Calculations on hexagonal FeSe [P63/mmc] with DFT (LDA) yield a net magnetic moment μ of 1.09 μB/atom.
Calculations on Li8CrO6 [P63cm] with PBE+U yield a net magnetic moment μ of 0.13 μB/atom.
With DFT (r2SCAN), we obtain for tetragonal CoCu2Sn [P4mm, tetragonal] a net magnetic moment μ of 0.26 μB/atom.
Calculations on L10 NiFe (at 20 GPa) with DFT (r2SCAN) yield a net magnetic moment μ of 1.75 μB/atom. Experimentally, Fe0.5Ni0.5 (alloy, Fm-3m) at ambient pressure has a saturation moment per atom of 1.69 μB (experimental value quoted from Swartzendruber et al.).
Calculations on orthorhombic MnFe2Pd3Ni6 [Pmm2, orthorhombic] (+1.6% biaxial strain in the (001) plane) with DFT-PBEsol yield a net magnetic moment μ of 1.20 μB/atom.
With DFT-PBEsol, we obtain for tetragonal Co3Pt2Pd [P4/mmm, tetragonal] (+0.8% uniaxial strain along [110]) a net magnetic moment μ of 1.11 μB/atom.
With DFT-PBEsol, we obtain for rhombohedral ScBi2FeO6 [R3, rhombohedral] (-1.5% uniaxial strain along [0001]) (remark: not the ground state) a net magnetic moment μ of 0.50 μB/atom.
With PBE+D3(BJ), we obtain for trigonal VHfSSe3 [P3m1, trigonal] (+2% uniaxial strain along [11-20]) a net magnetic moment μ of 0.17 μB/atom.
Calculations on hexagonal MnSb [P63/mmc, hexagonal] with DFT (LDA) yield a net magnetic moment μ of 1.30 μB/atom. Measurements on it find a saturation moment per atom of 1.76 μB (0 K).
With r2SCAN+rVV10, we obtain for FeGa2Te4 [P-42m] (at 6 GPa) a net magnetic moment μ of 0.00 μB/atom.
With DFT (r2SCAN), we obtain for tetragonal Tl3Mn2F7 [I4/mmm, tetragonal] a net magnetic moment μ of 0.00 μB/atom.
With DFT-PBE, we obtain for rhombohedral RhCo [R-3m, rhombohedral] a net magnetic moment μ of 1.21 μB/atom.
Calculations on rhombohedral FeAlO3 [R32, rhombohedral] (at 6 GPa) with DFT-PBEsol yield a net magnetic moment μ of 0.00 μB/atom. Measurements on FeAlO3 (orthorhombic, Pna21) at ambient pressure find a saturation moment per atom of 0.08 μB (powder, approximate, spontaneous magnetization per Fe).
Calculations on rhombohedral Ag3MnF6 [R-3, rhombohedral] with DFT (r2SCAN) yield a net magnetic moment μ of 0.40 μB/atom.
With PBE+U, we obtain for rhombohedral Cs4SrMn3F12 [R-3m, rhombohedral] a net magnetic moment μ of 0.25 μB/atom.
Calculations on orthorhombic FePtPdNi [Pmmm, orthorhombic] (-2% uniaxial strain along [001]) with DFT-PBEsol yield a net magnetic moment μ of 1.18 μB/atom.
With DFT (r2SCAN), we obtain for trigonal ordered Na0.5Li1.5MnF6 [P-3, trigonal] a net magnetic moment μ of 0.33 μB/atom.
Calculations on HfVO4 [Cmmm] with DFT-PBEsol yield a net magnetic moment μ of 0.17 μB/atom.
With DFT-PBEsol, we obtain for tetragonal SrRuO3 [I4/mcm, tetragonal] (-2.4% biaxial strain in the (100) plane, other dimensions held) a net magnetic moment μ of 0.32 μB/atom. Experiment gives unstrained SrRuO3 (orthorhombic distorted perovskite (GdFeO3 type), Pnma) a saturation moment per atom of 0.28 μB (high-field magnetization).
Calculations on monoclinic MnZnSe2 [C2/m, monoclinic] (+2% biaxial strain in the (001) plane, other dimensions held) with DFT-PBEsol yield a net magnetic moment μ of 0.00 μB/atom.
With MS2, we obtain for full-Heusler Co2MnGa a net magnetic moment μ of 1.01 μB/atom. In the lab, it shows a saturation moment per atom of 1.012 μB (L21 full Heusler (Cu2MnAl type), magnetometry).
Calculations on rutile MoO2 [P42/mnm, tetragonal] (+3.6% uniaxial strain along [001], other dimensions held) with DFT-PBE yield a net magnetic moment μ of 0.67 μB/atom.
With DFT-PBEsol, we obtain for KLaCrO3 [C2] a net magnetic moment μ of 0.00 μB/atom.
With WC, we obtain for full-Heusler Co2FeAl (+1.5% uniaxial strain along [001], other dimensions held) a net magnetic moment μ of 1.25 μB/atom. Experimentally, unstrained Co2FeAl (Fm-3m) has a saturation moment per atom of 1.32 μB (low temperature compared to Tc, SQUID magnetometry).